ZnCoSc in Imma was studied in r²SCAN, where its Debye temperature from elastic constants equals 419.6 K. Within HSE, SnCu4SiS6 in Cm (remark: doubtful) is found to have a harmonic average of the effective mass of holes over crystal directions of 0.867 mₑ. CdZn3Hg2Se6 in P1 was studied in GGA-PBEsol, where its average volume per atom equals 25.3 A^3/atom. Within GGA-PBEsol, Al3IrLa in I4mm is found to have a lowest optical-branch frequency at the BZ center (negative for an imaginary mode) of 68.45 cm⁻¹. Within r²SCAN, AlAgSe2 in P-4m2 (remark: doubtful) is found to have a lattice contribution to the c-axis thermal conductivity at 300 K of 1.129 W/(m K). Within M11, tetragonal PtS ((100) biaxial strain, ε = -3%) is found to have a theoretical smallest valence-to-conduction band gap at the same k-point of 6.428 eV. When unstrained PtS (P42/mmc) is measured, the optical gap is 0.8 eV (298 K). KLi2Bi in R-3m was studied in GGA-PBEsol, where its lowest optical-branch frequency at the BZ center (negative for an imaginary mode) equals 63.17 cm⁻¹, its lattice thermal conductivity (κxx + κyy + κzz)/3 at 300 K equals 1.486 W/(m K), its κph(300 K) perpendicular to the c axis equals 1.966 W/(m K) and its mean phonon thermal conductivity κph at 300 K, excluding phonon-isotope scattering equals 1.508 W/(m K). ZnTe in P6422 (+1.5% uniaxial strain parallel to [0001]) was studied in GGA-PBEsol (remark: without LO-TO splitting), where its highest Γ-point phonon frequency equals 196 cm⁻¹. As measured, unstrained ZnTe (zinc blende, F-43m) has a highest zone-centre phonon of 177 cm⁻¹ (single crystal, 300 K, off-resonance Raman).